Computed values

With PBE, we obtain for TiMo2SnSe8 [C2/m] (-2% uniaxial strain along [001]) a density of states within about 0.4 eV of the Fermi energy of 0.500 states/eV per atom.
Calculations on Sr3Fe2O5Cl2 [I4/mmm] with PBE+D3(BJ) yield a density of states within about 0.4 eV of the Fermi energy of 0.338 states/eV per atom, a spin polarisation near the Fermi level of -25.80 % and a highest spin moment of any atom of 3.255 μB. As measured, it has an ordered moment of 4.4 μB (for Fe, neutron powder diffraction at low temperature).
With r2SCAN, we obtain for ordered GeS0.75Se0.25Te [P3m1] a density of states within about 0.4 eV of the Fermi energy of 0.588 states/eV per atom.
With r2SCAN, we obtain for Pt3Ni4 [C2/m] (no spin) (remark: doubtful) a density of states within about 0.4 eV of the Fermi energy of 1.839 states/eV per atom.
With PBE, we obtain for intermetallic PdNiAg2 [Pmmm] (spins alternating (010) planes) (remark: doubtful) a density of states within about 0.4 eV of the Fermi energy of 0.944 states/eV per atom.
With PBEsol, we obtain for intermetallic CoIn2 [C2/c] (remark: doubtful) a density of states within about 0.4 eV of the Fermi energy of 0.832 states/eV per atom.
Calculations on Li2VSe2 (lithium vanadium selenide) [P-4m2] (spins ferromagnetic) with PBEsol yield a density of states within about 0.4 eV of the Fermi energy of 0.442 states/eV per atom, a spin polarisation near the Fermi level of 87.29 % and a highest spin moment of any atom of 2.483 μB.
With r2SCAN, we obtain for ZrPdNi2Si4 (zirconium palladium nickel silicide) [Pm] (+3% biaxial strain in the (001) plane) a density of states within about 0.4 eV of the Fermi energy of 0.415 states/eV per atom, a strain energy E_s of 11.24 meV/atom and an average in-plane stress (tensile positive) of 3.426 GPa.